DFT results

crystal  space group  functional  result  experiment
Rb₂MnH₅  P4/mmm, No. 123  DFT-HSE06  theoretical direct band gap 1.67 eV  -
MnSO₄  Cmcm, No. 63  DFT-HSE06  theoretical direct band gap 6.15 eV  -
CsAcGeS₄  P2₁/m, No. 11  DFT-HSE06  theoretical direct band gap 3.65 eV; theoretical E_gap with SO coupling 3.50 eV; theoretical direct gap Eg,dir with spin-orbit coupling included 3.64 eV  -
IrBrCl₂  C2/m, No. 12  DFT-HSE06  theoretical direct band gap 3.04 eV; theoretical E_gap with SO coupling 2.93 eV; theoretical direct gap Eg,dir with spin-orbit coupling included 3.00 eV  -
RbK₄H₅  C2/m, No. 12  DFT-HSE06  theoretical direct band gap 4.32 eV; theoretical E_gap with SO coupling 4.32 eV  -
MgGaAlTeSe₃  P1, No. 1  r²SCAN+rVV10  theoretical direct band gap 2.46 eV; theoretical E_gap with SO coupling 2.35 eV  -
WTe₂  P6̄m2, No. 187  GW (G0W0 from r²SCAN)  theoretical direct band gap 1.34 eV; quasiparticle residue at the top of the valence band 0.74; quasiparticle weight at the conduction band minimum 0.76; theoretical E_gap with SO coupling 1.00 eV; theoretical direct gap Eg,dir with spin-orbit coupling included 1.06 eV  WTe2 (1T', 6-layer polytype): band gap = 0.06 eV (quantum spin Hall monolayer on bilayer graphene/6H-SiC, scanning tunneling spectroscopy)
KGeAsSe₃  P2₁/m, No. 11  DFT-HSE06  theoretical direct band gap 1.22 eV; theoretical E_gap with SO coupling 1.09 eV  -
K₃Cr₃TiO₈  R3̄m, No. 166  DFT-HSE06  theoretical direct band gap 4.10 eV  -
LiTaSe3  C2  DFT-HSE06  theoretical direct band gap 1.16 eV; theoretical E_gap with SO coupling 1.00 eV; theoretical direct gap Eg,dir with spin-orbit coupling included 1.03 eV  -
CoSb2O6  P42/mnm  DFT-HSE06  theoretical direct band gap 1.87 eV; theoretical E_gap with SO coupling 1.87 eV  optical gap = 1.82 eV (powder, UV-visible spectroscopy)
KInPuCl₅  P1̄, No. 2  r²SCAN+U  theoretical direct band gap 1.91 eV; theoretical E_gap with SO coupling 1.78 eV  -
Cs₂AgBiCl₆ double perovskite  -  DFT-HSE06  theoretical direct band gap 3.83 eV; theoretical E_gap with SO coupling 2.27 eV; theoretical direct gap Eg,dir with spin-orbit coupling included 2.76 eV  band gap = 2.77 eV (elpasolite (double perovskite), powder, indirect)
Ca₅MgS₆  C2/m, No. 12  DFT-HSE06  theoretical direct band gap 4.20 eV; theoretical E_gap with SO coupling 3.51 eV  -
Rb₂LaCeTe₄  P2/m, No. 10  DFT-HSE06  theoretical direct band gap 2.25 eV  -
NaTlTcCl₆  P3̄1c, No. 163  DFT-HSE06  theoretical direct band gap 2.53 eV  -
PdThTe₂  P3m1, No. 156  DFT-HSE06  theoretical direct band gap 1.87 eV; theoretical E_gap with SO coupling 1.19 eV; theoretical direct gap Eg,dir with spin-orbit coupling included 1.83 eV  -
FrNpF₆  R3̄, No. 148  DFT-r2SCAN  theoretical direct band gap 1.35 eV  -
C₈H₈O₃  Cc, No. 9  DFT-HSE06  theoretical direct band gap 4.20 eV; theoretical E_gap with SO coupling 4.20 eV  -
K₅Hf₂F₁₃  C2/m, No. 12  DFT-HSE06  theoretical direct band gap 8.79 eV; theoretical E_gap with SO coupling 8.77 eV; theoretical direct gap Eg,dir with spin-orbit coupling included 8.79 eV  -
Cs3Sr2F7  I4/mmm  DFT-r2SCAN  theoretical direct band gap 6.69 eV  -
Ba₂InAsS₅  Cmc2₁, No. 36  DFT-HSE06  theoretical direct band gap 2.57 eV; theoretical E_gap with SO coupling 1.96 eV  -
Sr₄Se₃S  P2/c, No. 13  DFT-HSE06  theoretical direct band gap 3.12 eV; theoretical E_gap with SO coupling 3.00 eV; theoretical direct gap Eg,dir with spin-orbit coupling included 3.00 eV  -
Li8GeO6  P63cm  DFT-HSE06  theoretical direct band gap 5.50 eV; theoretical E_gap with SO coupling 5.49 eV  -